Calculated properties

Within r²SCAN, monoclinic Ni1 O18 Ti8 (C2/m, No. 12) is found to have a bulk modulus of 190 GPa.

Within r2SCAN+rVV10, cubic Mo4 Se8 Si1 (F$\bar{4}$3m, No. 216) is found to have a magnetic moment of 0.00 μB/atom.

InGeI3 (R-3) was studied in r2SCAN+rVV10, where its density equals 4.81 g/cm³, its energy above competing phases equals 162 meV/atom and its cohesive energy equals 2.54 eV/atom.

In the lab, As2 Te3 (C2/m) shows a bulk modulus of 24 GPa (powder, high-pressure X-ray diffraction). Within r2SCAN+rVV10, monoclinic As2 Te3 (C2, No. 5) is found to have a bulk modulus of 17 GPa.

Within r2SCAN+rVV10, monoclinic Al2 As3 In2 Sb1 (C2, No. 5) is found to have a volume of 26.7 Å³/atom.

Within r2SCAN+rVV10, the orthorhombic ordered Sb$_2$Te$_{0.5}$Se$_{2.5}$(010) surface (Pmn2$_1$, No. 31) is found to have a surface energy of 0.20 J/m2.

Within RPBE, the monoclinic Fe3 Ga2(001) surface (C2/m, No. 12) is found to have an adsorption energy of O by RPBE of -0.01 eV.

monoclinic Ge7 La14 Na2 Te8 (C2/m, No. 12) was studied in r²SCAN, where its elongation of the equilibrium shape equals 1.12, its flatness of the equilibrium shape equals 1.08, its share of the equilibrium shape on its main form of face equals 43 %, its mean surface energy of the equilibrium shape equals 0.52 J/m², its formation energy of a 5 nm particle equals -1.186 eV per atom and its sphericity of the equilibrium shape equals 0.84.